Simulation summary

[Stillinger-Weber (force field)] zinc mercury selenide Zn3HgSe4 [No. 42], Amm2-ordered: bulk modulus = 64 GPa
[DFT (LDA)] chromium thiochloride [No. 59], biaxial ε∥ = +0.5%, (001) plane: largest spin moment on one atom = 2.717 μB, magnetocrystalline anisotropy (positive for an easy axis) = -0.010 meV/atom, magnetocrystalline anisotropy per volume (positive for an easy axis) = -0.082 MJ/m³, orbital moment of the most magnetic element = -0.030 μB
[vdW-DF3-opt1] Sc5AsSe4 [No. 71]: density of states within about 0.2 eV of the Fermi level = 0.561 states/eV per atom
[DFT-HSE06] strontium manganese zinc arsenide SrMnZnAs [No. 129], lattice parameters set to SrMnZnP values: calculated band gap = 0.00 eV
[PET-OMat-S (machine-learned potential)] CrNbZn4 intermetallic [No. 216]: volume = 14.5 Å³/atom
[SCAN+rVV10] rubidium iron chloride RbFeCl3 [No. 221]: largest spin moment on one atom = 3.491 μB [lab value: RbFeCl3 (P63/mmc): ordered moment 2 μB (for Fe, 1.6 K, neutron powder diffraction)]
[PET-OMat-S (machine-learned potential)] germanium carbide [No. 156], 20 GPa: volume = 11.1 Å³/atom
[DFT (LDA)] iridium silicide IrSi2 [No. 12] (remark: doubtful: it includes the strain energy of another functional's geometry): formation energy = -0.56 eV/atom
[TPSS] Cd3ZnS2Te2 [R3m], +1% biaxial strain in the (0001) plane, other dimensions held: calculated smallest direct gap = 0.324 eV
[DFT-PBEsol] NaCl-type yttrium monoselenide, uniaxial strain ε = -0.8% along [001]: density of states within about 0.2 eV of the Fermi level = 0.483 states/eV per atom, mean Fermi velocity = 8.575 10⁵ m/s, energy relative to the unstrained cell = 1.070 meV/atom, uniaxial stress, positive in tension = -1.742 GPa
[HSE12] MnNiAl2 intermetallic [No. 123] (remark: doubtful): lowest optical phonon at the zone centre (negative if imaginary) = 147.7 cm⁻¹
[DFT-r2SCAN] Bi2O2Se [I4/mmm], -0.75% uniaxial strain along [100] (remark: doubtful: the result may have an error that comes from the set-up or the analysis): electron effective mass = 0.19 m_e [lab value: unstrained Bi2O2Se (I4/mmm): electron mass 0.13 m_e (in the basal plane, Shubnikov-de Haas oscillations)]